Computed values

crystal; symmetry; system; method; remark; result; expt.
tetragonal Ba4PdSb2 (barium palladium antimonide); I-42d; (100) slab; r2SCAN+rVV10; -; surface energy 0.59 J/m2; -
Zn2TeSe; P-4m2; temperature: 300; Boltzmann equation in r2SCAN+rVV10; -; "average lattice thermal conductivity at 300 K (r2SCAN+rVV10) 13.2 W/(m·K); minimum over directions of the lattice thermal conductivity κl at 300 K from r2SCAN Boltzmann transport 12.57 W/(m·K); κL,max/κL,min at 300 K (r2SCAN, BTE) 1.07; average frequency-normalised phonon linewidth at 300 K (Boltzmann transport, r2SCAN) 1.11 %; ratio of coherence conductivity κc to total lattice thermal conductivity κL at 300 K (BTE with the r2SCAN functional) 0.44 %"; -
Mn2Fe3Ni3; R-3m; -; r²SCAN; -; "shear elastic modulus 78 GPa; elastic modulus (E) 202 GPa"; -
tetragonal Ca3YO4 (calcium yttrium oxide); I4/mmm; (101) slab; PBEsol; -; surface energy 1.01 J/m2; -
rhombohedral AlSbTeZn; R3m; -; r2SCAN+rVV10; -; cell volume per atom 28.7 Å³ per atom; -
tetragonal Ta2VO6 (tantalum vanadium oxide); P4_2/mnm; temperature: 300; r2SCAN+U; without scattering by spins; "lattice thermal conductivity along the most conductive direction at 300 K (BTE, r2SCAN+U) 10.12 W/(m·K); directionally averaged isotopically pure lattice thermal conductivity κ_lat at 300 K from the Boltzmann transport equation with r²SCAN+U 9.74 W/(m·K); κL along a at 300 K (BTE, r2SCAN+U) 10.12 W/(m·K); b-axis κL at 300 K from the phonon BTE with r2SCAN+U 10.12 W/(m·K); phonon thermal conductivity in the c direction at 300 K from the BTE with r2SCAN+U force constants 8.93 W/(m·K)"; -
orthorhombic B2O4Sr; Pccn; -; r²SCAN; -; enthalpy of formation -2.90 eV per atom; -
monoclinic Hf-Zr-Nb-Al compound Hf3ZrNb2Al2; Pm; -; fully quasi-harmonic phonons in HSE06 (with r2SCAN's k-mesh correction); -; HSE06 fully quasi-harmonic mean linear CTE at 300 K 8.3 ppm/K; -
rhombohedral B2O6PbSr; R-3; -; r²SCAN; -; enthalpy of formation -2.34 eV per atom; -
orthorhombic KNiF5 (potassium nickel fluoride); P2_12_12_1; -; HSE06; -; calculated minimum vertical gap between the valence and conduction bands 3.40 eV; -
ZnAl3As3S; Pmn21; -; HSEsol; -; "optical dielectric constant 7.59; ω_max(Γ) with LO–TO splitting 417 cm^-1"; -
monoclinic Cs4RbSnP3 (cesium rubidium tin phosphide); P2_1/c; -; r2SCAN+rVV10; -; "density 4.21 g/cm^3; atomization energy per atom 2.51 eV per atom"; -
rhombohedral ordered Ge0.9Si0.1; R3m; -; HSE06; -; calculated E_gap 0.87 eV; -
Sr3PbSeS3; P4/nmm; -; r2SCAN+rVV10; -; cell volume per atom 27.7 Å³ per atom; -
tetragonal Co-Ni-Be compound CoNiBe2; P4/mmm; -; r²SCAN; -; magnetization M 0.00 μB per atom; -
tetragonal SSc2Si; I4_1/amd; -; r²SCAN; -; "density 3.25 g/cm^3; energy relative to competing phases 62 meV per atom; atomization energy per atom 5.36 eV per atom; total density of states (TDOS) at EF 0.18 per eV per atom"; -
tetragonal Cs8Sb (cesium antimonide); I4/m; (210) slab; r²SCAN; perhaps lowered by a distortion; surface energy 0.05 J/m2; -
trigonal BiTe2 (bismuth telluride); P-3m1; -; optB86b-vdW; -; magnetization M 0.00 μB per atom; -
monoclinic Ti7Pd9Sb9 (titanium palladium antimonide); C2; -; r²SCAN; -; Fermi velocity vF 1.28 10⁵ m/s; -
hexagonal BaPo; P6_3/mmc; -; r2SCAN+rVV10; -; "shear elastic modulus 16 GPa; elastic modulus (E) 40 GPa"; -
hexagonal AlSe (aluminum selenide); P6_3/mmc; -; HSE06+D3; -; magnetization M 0.00 μB per atom; -
Gd2Si2O7; C2/m; -; r²SCAN; -; "shear elastic modulus 55 GPa; elastic modulus (E) 146 GPa"; -
cubic Sc3ZrN4 (scandium zirconium nitride); Pm-3m; spin-orbit: if heavy; r²SCAN; -; "electrical resistivity due to phonon scattering at 300 K in the direction of highest conductivity (r²SCAN plus any spin-orbit coupling correction) 11.78 μΩ cm; r2SCAN electrical resistivity anisotropy ratio (max/min, including any SOC correction) 1.00; phonon-limited electrical resistivity at 77 K from the Ziman formula 0.46 μΩ cm; (1/ρ)(dρ/dT) of the phonon-limited resistivity at 300 K in r2SCAN with any SOC correction 0.521 % per K; electron Drude lifetime τD at T = 300 K from r2SCAN, with spin–orbit correction if any 16.9 fs; ħω_p (r2SCAN, incl. any SOC correction) 4.96 eV"; -
orthorhombic Al2TiO5 (aluminum titanium oxide); Pnma; temperature: 300; r²SCAN; -; c-axis phonon thermal conductivity κph at T = 300 K (Boltzmann transport equation, r²SCAN meta-GGA) 12.34 W/(m·K); Al2TiO5 (orthorhombic, Cmcm): thermal conductivity 2 W/(m K) (ceramic, 293 K)
cubic perovskite O3PbZr; -; -; r2SCANh; -; "optical dielectric constant 5.82; lowest optical phonon frequency ω_opt(Γ) -136 cm^-1; ω_max(Γ) with LO–TO splitting 702 cm^-1"; O3PbZr (Pbam): electronic permittivity 4.8
Nb3O7F; Cm; -; HSE06; -; calculated E_gap 2.26 eV; Nb3O7F (Cmmm): band gap 3.39 eV (powder, UV-Vis diffuse reflectance)
rhombohedral AlLiN16Si7W4; R3m; -; HSE06; -; calculated E_gap 2.75 eV; -
rhombohedral AlMg6Na3O24P6; R-3c; -; HSE06, on the structure from r2SCAN, of the electrons alone, at long wavelengths; -; "index of refraction calculated with HSE06 1.627; HSE06-calculated refractive-index anisotropy Δn 0.017"; -
triclinic Mg8TiSn7N16 (magnesium titanium tin nitride); P1; -; Meep, on r2SCAN with the gap of HSE06; -; "polarization extinction ratio (PER) of the wire grid at 193 nm 37.8 dB; wire-grid polarizer transmittance at 193 nm 25 %"; -
monoclinic In2O7Si2; P2_1/c; wavelength: 248, thickness: 2000, diameter: 80, bias: 5, gap: HSE06, bands: semilocal; HSE06, with r2SCAN's spin-orbit correction; -; calculated band gap energy Eg of the photodiode material 4.73 eV; -
tetragonal SrMg2Si2 (strontium magnesium silicide); I4/mmm; (114) slab; r²SCAN; -; surface energy 0.82 J/m2; -
rhombohedral BiSiTe3; R-3; -; r2SCAN+rVV10; -; "density 6.12 g/cm^3; energy relative to competing phases -37 meV per atom; atomization energy per atom 3.20 eV per atom"; -